According to HSE06@PBE, ordered Ga0.5Al0.5Sb0.5As0.5 (I2_12_12_1, no. 24) has a calculated band gap of 1.2 eV.

At the HSE06 level, the (100) t-zirconia surface (12.7 Å thick film) shows a calculated band gap of 4.9 eV. When bulk ZrO2 (tetragonal, P42/nmc) is measured, the band gap is 5.8 eV.

At the PBEsol level, the (100) AuCuAl2 surface (P2_1/m, no. 11) (12.4 Å thick film) shows a mean distance to the nearest neighbour of 2.502 Å, a distance between the film's outermost nuclei of 10.80 Å and a shortest distance between two atoms of 2.438 Å.

At the r2SCAN+D3(BJ) level, indium sulfide (R-3m, no. 166) shows a lattice constant a of 3.800 Å, a lattice constant c of 26.86 Å, a density of 4.832 g/cm³, a mean distance to the nearest neighbour of 2.572 Å and a mean spacing of the layers of 8.952 Å. When In2S3 (β, I41/amd) is measured, the density is 4.61 g/cm³.

At the PET-MAD-S 1.6 (machine-learned potential) level, the (001) TiRu2 surface (I4_1/amd, no. 141) (11.7 Å thick film) shows a surface energy of 2.5 J/m2.

According to PBEsol, the Ga_Sb^{0} defect in gallium antimonide (P3m1, no. 156) (Sb-rich environment, 36 atoms per supercell) (remark: doubtful) has a formation energy of 1.2 eV.

At the LDA level, the (010) ordered Mg0.5Zn0.5O surface (C2/m, no. 12) (6.1 Å thick film) shows a calculated band gap of 0.9 eV. In experiments on Mg0.5Zn0.5O (alloy, P63mc), the band gap is 4.5 eV (film).

According to PBE0@PBE, an isolated sheet of orthorhombic germanium selenide (1-layer slab) has an ionization energy of 5.1 eV. Experiment gives GeSe (orthorhombic (GeS-type, Pnma)) an ionisation energy of 5.47 eV (photoemission).

According to HSE06+D3(BJ), a sheet of InGaSe2 (P3m1) (2 layers) has a calculated smallest direct gap of 1.840 eV.

According to RPBE, the (111) tungsten surface (Im-3m, no. 229) (4.6 Å thick film) (remark: doubtful: it includes the strain energy of another functional's geometry) has a surface energy of 3.4 J/m2. In experiments on W (Im-3m), the mean surface energy is 2.9 J/m².

According to PET-OMat-S (machine-learned potential), ordered Cs1.5K0.5TaCl6 (P-4m2, no. 115) has a volume of 32 Å³/atom.

At the HSE06+D3(BJ) level, the (11-20) ordered In0.25Ga0.25Al0.5P surface (R3m, no. 160) (9.8 Å thick film) shows an ionization energy of 6.0 eV.

At the PBEsol level, a neutral P vacancy in In2NP (R3m) (28-atom cell, from the pure elements) shows a formation energy of 0.3 eV.

According to PBEsol, the (010) MgZn2O3 surface (Imm2, no. 44) (9.7 Å thick film) has a calculated band gap of 1.7 eV. In the lab, MgZn2O3 (alloy, P63mc) shows a band gap of 3.99 eV (film, optical transmission).

At the TPSS level, AlBNSb (R3m) shows a density of states within about 0.4 eV of the Fermi level of 0.143 states/eV per atom.

At the PBEsol level, the (11-20) InBP2 surface (R3m, no. 160) (3.6 Å thick film) shows a calculated smallest direct gap of 1.186 eV.